{"compound": "C1 F2 N2 Sr2", "space_group": "P-3m1", "method": "SevenNet-l3i5 (machine-learned potential)", "elastic constant C44 [GPa]": 13.57, "Poisson's ratio (Hill average)": 0.345, "longitudinal speed of sound in a polycrystal [km/s]": 4.981, "transverse speed of sound in a polycrystal [km/s]": 2.425, "elastic Debye temperature [K]": 313.1}
{"compound": "Ag1 Si1 Y2", "space_group": "Fm-3m", "method": "DFT (r2SCAN)", "elastic constant C44 [GPa]": 42.11, "Poisson's ratio (Hill average)": 0.313, "longitudinal speed of sound in a polycrystal [km/s]": 4.633, "transverse speed of sound in a polycrystal [km/s]": 2.417, "elastic Debye temperature [K]": 284.6}
{"compound": "Al1 In1 Pd2 Ti2 Zn2", "space_group": "P-4m2", "method": "PET-OMat-S (machine-learned potential)", "elastic constant C44 [GPa]": 64.32, "Poisson's ratio (Hill average)": 0.370, "longitudinal speed of sound in a polycrystal [km/s]": 4.665, "transverse speed of sound in a polycrystal [km/s]": 2.119, "elastic Debye temperature [K]": 282.1}
{"compound": "Cu2 Na1 Rb1 Se2", "space_group": "P-3m1", "method": "DFT (PBEsol)", "elastic constant C44 [GPa]": 16.23, "Poisson's ratio (Hill average)": 0.259, "longitudinal speed of sound in a polycrystal [km/s]": 3.865, "transverse speed of sound in a polycrystal [km/s]": 2.205, "elastic Debye temperature [K]": 258.5}
{"compound": "Cr1 V5", "space_group": "P4/mmm", "method": "PET-OMat-S (machine-learned potential)", "remark": "doubtful: the cell is unstable against strain in DFT", "elastic constant C44 [GPa]": 0.47, "Poisson's ratio (Hill average)": 0.462}
{"compound": "Al4 As3 Ga1 Sb2", "space_group": "R3m", "method": "PET-OMAD-S (machine-learned potential)", "elastic constant C44 [GPa]": 29.63, "Poisson's ratio (Hill average)": 0.268, "Vickers hardness (empirical estimate) [GPa]": 4.878, "longitudinal speed of sound in a polycrystal [km/s]": 4.888, "transverse speed of sound in a polycrystal [km/s]": 2.753, "elastic Debye temperature [K]": 311.2}
{"compound": "GaSnSb", "space_group": "P-3m1", "method": "SevenNet-l3i5 (machine-learned potential)", "elastic constant C44 [GPa]": 7.27, "Poisson's ratio (Hill average)": 0.351, "Vickers hardness (empirical estimate) [GPa]": 1.522, "longitudinal speed of sound in a polycrystal [km/s]": 2.860, "transverse speed of sound in a polycrystal [km/s]": 1.371, "elastic Debye temperature [K]": 144.5}
{"compound": "Be5 Cd2 Te7", "space_group": "R3m", "method": "MACE-MPA-0 (machine-learned potential)", "elastic constant C44 [GPa]": 18.86, "Poisson's ratio (Hill average)": 0.304, "longitudinal speed of sound in a polycrystal [km/s]": 4.066, "transverse speed of sound in a polycrystal [km/s]": 2.157, "elastic Debye temperature [K]": 241.2}
{"compound": "In2 Pt3 S2", "space_group": "R-3m", "method": "PET-OMAD-S (machine-learned potential)", "remark": "doubtful: the cell is unstable against strain in DFT", "elastic constant C44 [GPa]": 31.75, "Poisson's ratio (Hill average)": 0.400}
{"compound": "Al3 La1 Ni2", "space_group": "P6/mmm", "method": "MACE-MPA-0 (machine-learned potential)", "elastic constant C44 [GPa]": 66.58, "Poisson's ratio (Hill average)": 0.263, "longitudinal speed of sound in a polycrystal [km/s]": 5.575, "transverse speed of sound in a polycrystal [km/s]": 3.160, "elastic Debye temperature [K]": 406.4}
{"compound": "Al1 B1 Ti2 Zr1", "space_group": "P4/mmm", "method": "PET-MAD-S 1.6 (machine-learned potential)", "elastic constant C44 [GPa]": 60.36, "Poisson's ratio (Hill average)": 0.218, "longitudinal speed of sound in a polycrystal [km/s]": 7.300, "transverse speed of sound in a polycrystal [km/s]": 4.384, "elastic Debye temperature [K]": 563.8}
{"compound": "RuGa2", "space_group": "I4/mmm", "method": "DFT (PBEsol)", "elastic constant C44 [GPa]": 137.7, "Poisson's ratio (Hill average)": 0.263, "longitudinal speed of sound in a polycrystal [km/s]": 5.734, "transverse speed of sound in a polycrystal [km/s]": 3.251, "elastic Debye temperature [K]": 448.1, "observed": "RuGa2 (orthorhombic TiSi2 type, Fddd): Debye temperature = 450 K (ceramic, from elastic constants, ultrasonic pulse echo)"}
{"compound": "LaHBr2", "space_group": "R3m", "method": "PET-MAD-S 1.6+D3(BJ) (machine-learned potential)", "elastic constant C44 [GPa]": 6.23, "Poisson's ratio (Hill average)": 0.253}
{"compound": "Mg4 Se5 Zn1", "space_group": "I-4m2", "method": "PET-OMat-S (machine-learned potential)", "elastic constant C44 [GPa]": 23.04, "Poisson's ratio (Hill average)": 0.335, "longitudinal speed of sound in a polycrystal [km/s]": 4.422, "transverse speed of sound in a polycrystal [km/s]": 2.200, "elastic Debye temperature [K]": 247.2}
{"compound": "Ca3 O9 Sc4", "space_group": "R3", "method": "MACE-MPA-0 (machine-learned potential)", "elastic constant C44 [GPa]": 32.58, "Poisson's ratio (Hill average)": 0.310, "longitudinal speed of sound in a polycrystal [km/s]": 7.574, "transverse speed of sound in a polycrystal [km/s]": 3.974, "elastic Debye temperature [K]": 558.6}
{"compound": "Cd1 Pb4 Se2 Te3", "space_group": "R3m", "method": "MACE-MPA-0 (machine-learned potential)", "elastic constant C44 [GPa]": 18.46, "Poisson's ratio (Hill average)": 0.348, "longitudinal speed of sound in a polycrystal [km/s]": 2.766, "transverse speed of sound in a polycrystal [km/s]": 1.334, "elastic Debye temperature [K]": 140.8}
{"compound": "HfPd3Zn2", "space_group": "P4/mmm", "method": "MACE-MPA-0 (machine-learned potential)", "elastic constant C44 [GPa]": 44.89, "Poisson's ratio (Hill average)": 0.379}
{"compound": "Ag1 Ga1 Te4 Zn2", "space_group": "I-42m", "method": "PET-OMat-S (machine-learned potential)", "elastic constant C44 [GPa]": 24.19, "Poisson's ratio (Hill average)": 0.308, "longitudinal speed of sound in a polycrystal [km/s]": 3.416, "transverse speed of sound in a polycrystal [km/s]": 1.798, "elastic Debye temperature [K]": 191.3}
{"compound": "Pd4 W1", "space_group": "I4/m", "method": "MACE-MPA-0 (machine-learned potential)", "elastic constant C44 [GPa]": 125.8, "Poisson's ratio (Hill average)": 0.324, "longitudinal speed of sound in a polycrystal [km/s]": 4.957, "transverse speed of sound in a polycrystal [km/s]": 2.530, "elastic Debye temperature [K]": 340.4}
{"compound": "Hg1 Mg6 Se3 Te4", "space_group": "R3m", "method": "MACE-MPA-0 (machine-learned potential)", "elastic constant C44 [GPa]": 11.12, "Poisson's ratio (Hill average)": 0.344, "longitudinal speed of sound in a polycrystal [km/s]": 3.764, "transverse speed of sound in a polycrystal [km/s]": 1.836, "elastic Debye temperature [K]": 194.3}
{"compound": "N6 Nb3 Ta2 Ti1", "space_group": "P3m1", "method": "PET-OMat-S (machine-learned potential)", "elastic constant C44 [GPa]": 181.0, "Poisson's ratio (Hill average)": 0.228, "longitudinal speed of sound in a polycrystal [km/s]": 7.734, "transverse speed of sound in a polycrystal [km/s]": 4.590, "elastic Debye temperature [K]": 683.5}
{"compound": "Ag1 Pt1 Zr4", "space_group": "P4/mmm", "method": "EAM (force field)", "elastic constant C44 [GPa]": 61.02, "Poisson's ratio (Hill average)": 0.402, "longitudinal speed of sound in a polycrystal [km/s]": 4.176, "transverse speed of sound in a polycrystal [km/s]": 1.694, "elastic Debye temperature [K]": 206.3}
{"compound": "Ca1 Cl6 Na2 Pb1", "space_group": "R3", "method": "DFT (PBEsol)", "elastic constant C44 [GPa]": 11.68, "Poisson's ratio (Hill average)": 0.338, "longitudinal speed of sound in a polycrystal [km/s]": 3.442, "transverse speed of sound in a polycrystal [km/s]": 1.702, "elastic Debye temperature [K]": 189.5}
{"compound": "Al1 Au1 Cu1 Zn1", "space_group": "P4mm", "method": "PET-OMat-S (machine-learned potential)", "elastic constant C44 [GPa]": 56.87, "Poisson's ratio (Hill average)": 0.407}